Calculated properties

## orthorhombic Cu3Ge, +0.8% uniaxial strain along [010]
r2SCAN meta-GGA results
lattice constant a: 4.169 Å
lattice constant b: 5.280 Å
lattice constant c: 4.512 Å
density: 8.804 g/cm³
mean distance to the nearest neighbour: 2.568 Å
shortest distance from Ge to its first shell of neighbours: 2.565 Å
measured: Cu3Ge (Pmmn): a = 4.2 Å (on the paper's own axes)

## TaNb2WSe8 in Imm2, #44
r²SCAN+rVV10 results
formation energy: -0.87 eV per atom

## Cd5BeS3Se3 in P3m1
PBEsol+D3(BJ) results
calculated smallest direct gap: 0.645 eV

## Zr2Si in Pnma
DFT (PBEsol) results
volume: 19.2 Å³ per atom
measured: Zr2Si (I4/mcm): volume = 19.29 Å³/atom (diffraction)

## HgGa4As4Se in R3m
HSE06 hybrid DFT results
calculated smallest direct gap: 0.975 eV

## Mg2Sc3MnS8 in R-3m, #166, at 2 GPa
r2SCAN meta-GGA results
density of states within about 0.4 eV of the Fermi level: 0.139 states/eV per atom
spin polarisation near the Fermi level: 99.95 %
largest spin moment on one atom: 3.722 μB

## PdCdIn4 in P4/mmm, #123
vdW-DF3-opt2 results
volume: 24.6 Å³ per atom

## C6H2F4O2 in P2_1/c, #14
rVV10 results
mean electron effective mass: 0.61 electron masses

## R-phase BiFeO3, +4.5% shear strain between [1-100] and [0001]
PET-OMat-S+D3(BJ) (machine-learned potential) results
energy relative to the unstrained cell: 3.990 meV/atom
shear stress: 2.200 GPa

## ZnGeP2 in Fdd2, #43
sX-LDA results
onset of strong absorption (10 per μm): 2.453 eV
reflectance at 589 nm: 34.88 %
refractive index at 589 nm: 3.884
extinction coefficient at 589 nm: 0.053
refractive index at 193 nm: 1.719
extinction coefficient at 193 nm: 2.748
measured: ZnGeP2 (I-42d): refractive index = 3.14 (at 2300 nm)

## In5GaSb5As in P3m1, #156, +0.75% biaxial strain in the (0001) plane
N12 results
energy relative to the unstrained cell: 0.975 meV/atom
mean in-plane stress, positive in tension: 0.667 GPa

## ZrTiZnGa in I-4m2, #119, -1.2% biaxial strain in the (001) plane
AM05 results
calculated band gap: 0.00 eV

## PdRu8 in I4/mmm, #139
HSE06 hybrid DFT results
density of states within about 0.2 eV of the Fermi level: 0.838 states/eV per atom
shear modulus (Hill average): 198.8 GPa
Young's modulus (Hill average): 495.0 GPa
elastic constant C11: 587.5 GPa
elastic constant C12: 158.1 GPa
elastic constant C13: 226.5 GPa

## CaCdTi4O8 in Amm2, #38
DFT (PBEsol) results
density of states within about 0.4 eV of the Fermi level: 0.427 states/eV per atom

## BaBe2NiB2O6F2 in P-3, #147
PET-OMat-S (machine-learned potential) results
bulk modulus: 104 GPa

## MnRu2Co3 in C2/m, #12
DFT (PBEsol) results
remark: doubtful
mean distance from the Ru site to its 8 nearest neighbours: 2.508 Å

## Mg4RhCd2Ag in R-3m
SevenNet-0 (machine-learned potential) results
volume: 18.8 Å³ per atom

## PbGe4O9 in C2
LAK results
remark: doubtful
mean electron effective mass: 1.96 electron masses

## Ti2TaAl in P4/mmm, #123
DFT (PBEsol) results
density of states within about 0.2 eV of the Fermi level: 1.037 states/eV per atom
mean Fermi velocity: 3.355 10⁵ m/s
shear modulus (Hill average): 55.02 GPa
Young's modulus (Hill average): 145.2 GPa
elastic constant C11: 171.9 GPa
elastic constant C12: 135.4 GPa

## RbLiPbF6 in P312, #149
evGW@r²SCAN results
calculated band gap: 8.82 eV

## MnAlPb in P4/nmm, #129
DFT-LDA results
remark: doubtful; without LO-TO splitting
highest zone-center phonon frequency: 319 cm⁻¹

## In6AlSb7 in R3m
PET-OMAD-S (machine-learned potential) results
volume: 33.8 Å³ per atom

## Te in P3_121, #152, +2.4% uniaxial strain along [0001], other dimensions held
BLYP results
energy relative to the unstrained cell: 3.313 meV/atom
uniaxial stress, positive in tension: 0.965 GPa

## Ba2Pt4GeSb3 in P-4m2, #115, +1.6% biaxial strain in the (110) plane
MACE-MPA-0 (machine-learned potential) results
energy relative to the unstrained cell: 3.144 meV/atom
mean in-plane stress, positive in tension: 1.290 GPa